Calculated properties

MgCu2 Laves phase
functional: rVV10
remark: without LO-TO splitting
highest-frequency Γ mode without LO–TO splitting: 298 cm^-1

lithium metatantalate in Cmcm, -2% biaxial strain in the (100) plane
functional: hybrid DFT (HSE06)
calculated energy band gap: 5.33 eV
expt.: unstrained LiTaO3 (R3c): band gap 4.71 eV (UV absorption edge)